First-principles data

Compound, Space group, Functional, Result, observed
HgAs2O6, #162, r²SCAN, hole effective mass in the heaviest direction 1.33 m0; separation ΔE between the top valence band and the next lower band at the hole band edge 0.04 eV; smallest direct gap between the first and second conduction bands near the band edge 3.98 eV; minimum energy spacing between the highest and second-highest valence bands near the band edge 0.00 eV, -
Re2AlSi, #123, r²SCAN, E_form -0.1 eV per atom, -
Si2B3ON5, Cm, r²SCAN, theoretical density 2.23 g cm⁻³; energy above the lowest-energy combination of other phases 74 meV atom⁻¹; crystal binding energy relative to isolated atoms 6.48 eV per atom, -
WNiIr2, #63, GGA-PBEsol, bulk modulus 343 GPa, -
Li3NiH3, P4/mmm, r²SCAN, theoretical density 2.35 g cm⁻³; energy above the lowest-energy combination of other phases 71 meV atom⁻¹; crystal binding energy relative to isolated atoms 2.67 eV per atom; electronic DOS g(EF) 0.08 per eV per atom, -
KSnSb, #186, r2SCAN+rVV10, hole effective mass in the heaviest direction 1.21 m0; separation ΔE between the top valence band and the next lower band at the hole band edge 0.73 eV; smallest splitting between the lowest and next conduction bands near the conduction band minimum 0.49 eV; minimum energy spacing between the highest and second-highest valence bands near the band edge 0.59 eV; heavier-carrier mean m* 0.34 m0; contrast between electron and hole directions 20.0, -
ReCoB, #62, GGA-PBEsol, volume 10 A^3/atom, volume = 9.94 Å³/atom (diffraction)
Tl2PbMo2O8, R-3m, r²SCAN, E_form -1.8 eV per atom, -